DFT results

LuRhCo intermetallic in No. 74, +3% biaxial strain in the (001) plane; PET-OMat-S (machine-learned potential); energy relative to the unstrained cell: 13.92 meV/atom; mean in-plane stress, positive in tension: 4.424 GPa
Lu$_2$ScNb intermetallic in No. 25; PET-OMat-S (machine-learned potential); lowest optical phonon at the zone centre (negative if imaginary): 67.42 cm⁻¹
Al (aluminium); PBEsol; lattice constant a: 4.015 Å; density: 2.768 g/cm³; mean distance to the nearest neighbour: 2.839 Å [experimental value: a = 4.05 Å (fcc, 298 K, X-ray diffraction), density 2.7 g/cm³ (fcc)]
quartz (silicon dioxide) in No. 154, +1.5% uniaxial strain along [0001]; PBEsol; mean transverse strain: -0.150 %
SnCdSeTe in Pmm2; PBEsol; elastic Debye temperature: 192.1 K
ordered Mg$_{0.75}$Hg$_{0.25}$Te in No. 215, at 2 GPa; PW91; calculated smallest direct gap: 1.387 eV
Mn2SiGe in P21, +3.38% shear strain between [100] and [010]; MACE-MPA-0 (machine-learned potential); energy relative to the unstrained cell: 4.255 meV/atom; shear stress: 3.204 GPa
ordered Hf$_{0.5}$Zr$_{0.5}$Si in No. 123; LDA; density of states within about 0.2 eV of the Fermi level: 0.247 states/eV per atom; mean Fermi velocity: 3.834 10⁵ m/s
ordered Ga$_{0.75}$Al$_{0.25}$P in No. 8, +1% biaxial strain in the (010) plane; SevenNet-0 (machine-learned potential); energy relative to the unstrained cell: 1.572 meV/atom; mean in-plane stress, positive in tension: 1.217 GPa
HgZnSe2 in P3m1; PBE+D3(BJ); volume: 25.9 Å³ per atom
Na$_2$O (disodium oxide) in No. 62, +2% uniaxial strain along [100]; PBE (remark: doubtful); hole mass (harmonic mean over directions): 1.101 m_e
HoNiAl$_9$ intermetallic in No. 194; PBE; lattice constant a: 7.493 Å; lattice constant c: 7.912 Å
Ti3CoSi4 in Pm; PBEsol; density: 4.777 g/cm³; mean distance to the nearest neighbour: 2.433 Å; lattice constant a: 4.888 Å; lattice constant b: 3.665 Å; lattice constant c: 6.118 Å; β of the conventional cell: 92.80 °
GeBiSbTe₄ in C2/m; PBEsol; volume: 29.6 Å³ per atom
TaSi$_2$ (tantalum disilicide) in No. 191; PBEsol; shear modulus (Hill average): 48.78 GPa; Young's modulus (Hill average): 133.8 GPa; energy relative to the P6422 structure: 501.2 meV/atom; Poisson's ratio (Hill average): 0.372 [experimental value: TaSi2 (P6222): Young's modulus 357 GPa, Poisson's ratio 0.19 (295 K, resonant ultrasound); TaSi2 (P6422): shear modulus 151 GPa (295 K, resonant ultrasound spectroscopy)]
NiSi$_2$ (nickel disilicide) in No. 225, +3% uniaxial strain along [001]; r2SCAN; calculated band gap: 0.00 eV
silver cobalt manganese fluoride AgCoMnF$_6$ in No. 150; r2SCAN; largest spin moment on one atom: 3.960 μB
niobium molybdenum tin sulfide NbMoSn$_2$S$_8$ in No. 25; MS2; density of states within about 0.4 eV of the Fermi level: 0.377 states/eV per atom
RuCuAl4 in P4/mmm, +2% biaxial strain in the (001) plane; PBEsol; volume: 16.9 Å³ per atom
As$_2$Ba$_2$MnO$_8$ in No. 12; r2SCAN; net magnetic moment: 0.00 μB per atom
Ni (nickel); PBE; elastic constant C11: 278.1 GPa; elastic constant C12: 159.0 GPa; elastic constant C44: 131.6 GPa [experimental value: C11 261.2 GPa (0 K), C12 150 GPa (fcc, single crystal), C44 118.5 GPa (single crystal, magnetically saturated)]
AlGaNP in No. 160; PBE; shear modulus (Hill average): 45.81 GPa; Young's modulus (Hill average): 119.3 GPa; elastic constant C11: 152.2 GPa; elastic constant C12: 71.95 GPa; elastic constant C13: 59.77 GPa; elastic constant C33: 228.1 GPa
α2-trititanium aluminide, -2.25% biaxial strain in the (0001) plane; MACE-MPA-0 (machine-learned potential); energy relative to the unstrained cell: 15.38 meV/atom; mean in-plane stress, positive in tension: -6.813 GPa
MoSSe, two-dimensional (2D) nanosheet; PBE; calculated smallest direct gap: 1.602 eV
ordered MoSe$_{0.5}$S$_{1.5}$, two-dimensional (2D) nanosheet; PBE; lowest optical phonon at the zone centre (negative if imaginary): 135.1 cm⁻¹
BiK$_2$O$_6$Sb in No. 146, -3% biaxial strain in the (10-10) plane; PBE0@PBE; calculated smallest direct gap: 3.718 eV
ZrCd intermetallic in No. 129; LAK; volume: 23.5 Å³ per atom
titanium tantalum niobium nitride TiTa$_2$NbN$_4$ in No. 10, on the lattice of ZrTa2NbN4; PW91; density of states within about 0.2 eV of the Fermi level: 0.467 states/eV per atom
HfTaMo$_2$ intermetallic in No. 123; PBE; density of states within about 0.2 eV of the Fermi level: 1.138 states/eV per atom; mean Fermi velocity: 4.907 10⁵ m/s
strontium nickel fluoride Sr$_2$Ni$_3$F$_{10}$ in No. 12; PBE+U; largest spin moment on one atom: 1.830 μB
YAl2N3 in Cmc21, -2% uniaxial strain along [010]; PBE; mean electron effective mass: 0.61 electron masses
Se (elemental selenium) in No. 221; PBEsol; bulk modulus: 83 GPa [experimental value: Se (P3121): bulk modulus 8.3 GPa (298 K)]